- Mg4P6N12Te in I-43m, cubic: first-order quasi-harmonic phonons in HSE06 (with r²SCAN's k-mesh correction) HSE06 equilibrium volume at 300 K with phonon contributions 13.01 Å³ per atom, proportion of the positive thermal expansion contribution cancelled by negative-Grüneisen phonons at 300 K in HSE06 14 %
- SiPN3 in Pna21: first-order quasi-harmonic phonons in HSE06 (with r²SCAN's k-mesh correction) HSE06 equilibrium volume at 300 K with phonon contributions 11.33 Å³ per atom, proportion of the positive thermal expansion contribution cancelled by negative-Grüneisen phonons at 300 K in HSE06 45 %
- SrY4Ge3Si2O17 in P21/m, monoclinic: first-order quasi-harmonic phonons in HSE06 (with r²SCAN's k-mesh correction) HSE06 equilibrium volume at 300 K with phonon contributions 13.91 Å³ per atom, proportion of the positive thermal expansion contribution cancelled by negative-Grüneisen phonons at 300 K in HSE06 22 %
- PtHfO4 in Imma, orthorhombic: first-order quasi-harmonic phonons in HSE06 (with r²SCAN's k-mesh correction) HSE06 equilibrium volume at 300 K with phonon contributions 11.67 Å³ per atom, proportion of the positive thermal expansion contribution cancelled by negative-Grüneisen phonons at 300 K in HSE06 22 %
- PrEu2TaO6 in P21/c, monoclinic: hybrid HSE06, at 300 K with vibrations HSE06 equilibrium volume at 300 K with phonon contributions 14.99 Å³ per atom
- LiAl2PS2 in I-4m2, tetragonal: first-order quasi-harmonic phonons in HSE06 (with r²SCAN's k-mesh correction) HSE06 equilibrium volume at 300 K with phonon contributions 20.20 Å³ per atom, proportion of the positive thermal expansion contribution cancelled by negative-Grüneisen phonons at 300 K in HSE06 16 %, lattice thermal expansion coefficient (1/a)(da/dT) at 300 K using HSE06 3.8 10⁻⁶/K, HSE06 αb at 300 K 3.8 10⁻⁶/K, coefficient of linear thermal expansion αc along c at 300 K calculated with the HSE06 hybrid functional 14.2 10⁻⁶/K, CLTE in the direction of lowest expansion (HSE06, 300 K) 3.8 10⁻⁶/K
- GaGePN4 in R3, rhombohedral: first-order quasi-harmonic phonons in HSE06 (with r²SCAN's k-mesh correction) HSE06 equilibrium volume at 300 K with phonon contributions 11.51 Å³ per atom, proportion of the positive thermal expansion contribution cancelled by negative-Grüneisen phonons at 300 K in HSE06 9 %, lattice thermal expansion coefficient (1/a)(da/dT) at 300 K using HSE06 1.4 10⁻⁶/K, HSE06 αb at 300 K 1.4 10⁻⁶/K, coefficient of linear thermal expansion αc along c at 300 K calculated with the HSE06 hybrid functional 2.1 10⁻⁶/K, CLTE in the direction of lowest expansion (HSE06, 300 K) 1.4 10⁻⁶/K
- Si3PON5 in P21, monoclinic: first-order quasi-harmonic phonons in HSE06 (with r²SCAN's k-mesh correction) HSE06 equilibrium volume at 300 K with phonon contributions 11.62 Å³ per atom, proportion of the positive thermal expansion contribution cancelled by negative-Grüneisen phonons at 300 K in HSE06 31 %
- zinc-blende AlAs in F-43m: first-order quasi-harmonic phonons in HSE06 (with r²SCAN's k-mesh correction) HSE06 equilibrium volume at 300 K with phonon contributions 23.09 Å³ per atom, proportion of the positive thermal expansion contribution cancelled by negative-Grüneisen phonons at 300 K in HSE06 26 %; vs observed: volume 22.67 Å³/atom (diffraction)